DFT results

crystal & symmetry & case & functional & remark & result & lab value \\
\hline
Ca6AlPbO2 & Fm-3m & - & MACE-MPA-0 (machine-learned potential) & - & Hill shear modulus 34.75 GPa; Hill Young's modulus E_H 84.77 GPa; highest Γ-point phonon frequency of the simulation cell 281.1 cm-1; mixing energy relative to Ca3AlO and Ca3PbO in the Pm-3m structure 8.849 meV per atom; ν_H 0.220; isotropic aggregate V_P 5.180 km s⁻¹ & - \\
Ga4N3As & P3m1 & +3% uniaxial strain along [1-100] & r2SCAN meta-GGA & - & lattice constant a 3.430 Å; unit cell dimension c 11.20 Å; mass density 5.876 g/cm³; average nearest-neighbor distance 2.006 Å; shortest As–X distance (X in the first shell) 2.292 Å; longest As–X distance (X = first-shell neighbor) 2.462 Å & - \\
Zn3Hg2MgS6 & P3m1 & at 2 GPa & r2SCAN meta-GGA & - & average volume per atom 21 Å^3/atom & - \\
AgBPbO4 & I-4 & on the lattice of AgBGeO4 & DFT (PBEsol) & - & near-Fermi-level density of states (DOS, window half-width ≈ 0.2 eV) 0.254 states/eV per atom & - \\
NiAs-type chromium(II) telluride & - & - & DFT (PBEsol) & - & average volume per atom 21 Å^3/atom & volume = 21.31 Å³/atom (diffraction) \\
La2NBi & P4/nmm & - & DFT (PBEsol) & - & lattice constant a 4.771 Å; unit cell dimension c 9.416 Å; mass density 7.761 g/cm³; average nearest-neighbor distance 2.601 Å & a = 4.806, c = 9.483 Å \\
In2BaO4 & I41/amd & - & HISS+SOC & - & average volume per atom 16 Å^3/atom & In2BaO4 (P21/c): volume = 14.68 Å³/atom (diffraction) \\
InIrY2 & P4/mmm & - & HSE06 hybrid DFT & doubtful & average Fermi velocity 3.854 10⁵ m/s & - \\
Al4BN5 & R3m & - & HSE06 hybrid DFT & - & calculated smallest valence-to-conduction band gap at the same k-point 5.110 eV; hole effective mass (harmonic mean over directions) 0.723 m_e & - \\
Au6ZrSc & P4/mmm & on the lattice of ScZrRh6 & DFT (PBEsol) & - & near-Fermi-level density of states (DOS, window half-width ≈ 0.2 eV) 0.837 states/eV per atom & - \\
monoclinic gallium sesquioxide & - & +1.5% biaxial strain in the (010) plane & r2SCAN meta-GGA & - & calculated band gap 2.7 eV & unstrained Ga2O3 (β, C2/m): band gap = 4.8 eV (298 K) \\
ZnGa2SiN4 & Pmm2 & - & PET-OMAD-S (machine-learned potential) & - & E_f -0.7 eV/atom & - \\
gallium orthoniobate & F-43m & - & SevenNet-0 (machine-learned potential) & - & average volume per atom 26 Å^3/atom & GaNbO4 (C2): volume = 12.59 Å³/atom (diffraction) \\
BiNa2LiBr6 & R3 & - & DFT (PBEsol) & - & lowest Γ-point phonon frequency excluding acoustic modes (imaginary reported as negative) 44.75 cm-1; mean high-frequency relative permittivity 3.522; long-wavelength index of refraction (isotropic average) 1.877; birefringence (n_e − n_o) -0.168 & - \\
HgCd3Sb4As3P & R3m & - & DFT (PBEsol) & - & average volume per atom 24 Å^3/atom & - \\
AgNiY2 & Amm2 & on the lattice of Y2PtAg & HSE06 hybrid DFT & - & lowest Γ-point phonon frequency excluding acoustic modes (imaginary reported as negative) 80.05 cm-1 & - \\